Simulation summary

| Crystal | Space group | System | Theory | Calculated bandgap [eV] | experiment |
|---|---|---|---|---|---|
| ordered Cd$_{0.25}$Zn$_{0.75}$O | P1, No. 1 | P1-ordered, unlike-pair fraction 42% | GGA-PBE | 0.35 | Cd0.25Zn0.75O (alloy, P63mc): band gap = 2.46 eV (film, near-band-edge luminescence) |
| InGa$_5$NAs$_5$ | P3m1, No. 156 | - | HSE | 0.00 | - |